## BaGa2Sb (P4mm, No. 99)
SCAN+rVV10 results
E_form: -0.48 eV atom⁻¹

## ScRhPdCu (Pmmm, No. 47)
PET-OMat-S (machine-learned potential) results
V/N: 15.0 Å3/atom

## MgGe2S2Se (Immm, No. 71)
DFT-r2SCAN results
electron band mass: 0.19 m0

## SrZrPd2 (P4/mmm, No. 123)
MS0 results
remark: doubtful
mean carrier speed at the Fermi energy: 4.354 10⁵ m/s

## WNb2Rh3 (P4/mmm)
r2SCAN+rVV10 results
E_form: -0.35 eV atom⁻¹

## In2GaNAs2 (Imm2, No. 44)
DFT-PBEsol results
frequency of the lowest Γ-point optical mode (negative values denote imaginary frequencies): 45.01 cm⁻¹

## LiAgCl2 (P-4m2)
DFT-PBEsol results
ε(0): 5.5

## rock-salt zirconium carbide, +1% uniaxial strain along [111]
DFT-HSE06 results
V/N: 13.0 Å3/atom
experiment: unstrained ZrC (Fm-3m): volume = 12.98 Å³/atom (298 K, diffraction)

## Ba2Tl2O5 (Ima2)
DFT-r2SCAN results
maximum first-shell bond length around barium: 2.979 Å

## Sc3ZnAl2 (P4/mmm, No. 123)
DFT-HSE06 results
V/N: 19.1 Å3/atom

## strontium orthosilicate (Sr2SiO4) (P21/m, No. 11)
DFT-PBEsol results
V/N: 14.6 Å3/atom

## P2O2Te (I4/mmm, No. 139)
DFT-PBEsol results
frequency of the lowest Γ-point optical mode (negative values denote imaginary frequencies): -382.8 cm⁻¹

## Cu2SnS3 (Imm2)
r2SCAN-L results
near-Fermi-level density of states (DOS, window half-width ≈ 0.2 eV): 0.055 states/eV per atom

## TiAuAl (F-43m, No. 216)
LAK results
V/N: 19.1 Å3/atom

## WPdNi (Cmcm, No. 63)
PET-OMat-S (machine-learned potential) results
frequency of the lowest Γ-point optical mode (negative values denote imaginary frequencies): 71.18 cm⁻¹

## MnInGaTe4 (I-4, No. 82)
DFT-r2SCAN results
remark: not the ground state
bulk modulus K: 29 GPa

## BaMgBiH (P4/nmm)
DFT-PBEsol results
E_form: -0.67 eV atom⁻¹

## YScIn2N4 (R-3m, No. 166)
DFT-PBEsol results
remark: doubtful
electron band mass: 0.60 m0

## Al3AsSb2 (P3m1)
DFT-PBEsol results
remark: doubtful: two programs disagree under PBEsol
phonon thermal conductivity κ_ph in the plane normal to c at 300 K: 28.75 W/mK

## CsNa2CeCl6 (R3, No. 146)
r2SCAN+SOC results
maximum local spin moment: 0.985 μ_B
magnitude of the largest atomic orbital magnetic moment: 0.199 μ_B

## Hg2Zn3Se4Te (R3m, No. 160)
MACE-MPA-0 (machine-learned potential) results
modulus of rigidity (Hill average): 17.17 GPa
VRH Young's modulus: 45.80 GPa
second-order elastic constant C11: 72.26 GPa
second-order elastic constant C12: 32.91 GPa
second-order elastic constant C13: 28.88 GPa
second-order elastic constant C33: 88.41 GPa

## ordered Ba0.25Ca0.75Si2 (R32, No. 155)
PET-MAD-S 1.6 (machine-learned potential) results
remark: without LO-TO splitting
highest-frequency Γ mode without LO–TO splitting: 438 cm⁻¹

## YPdP (P63/mmc), +3% biaxial strain in the (0001) plane, other dimensions held
HISS results
calculated band gap: 0.00 eV

## SrCaGe2Se4 (P2/m, No. 10), -2.4% biaxial strain in the (001) plane
DFT-r2SCAN results
maximum first-shell bond length around calcium: 2.968 Å
lattice strain Δd/d_0 of the (001) planes: 2.006 %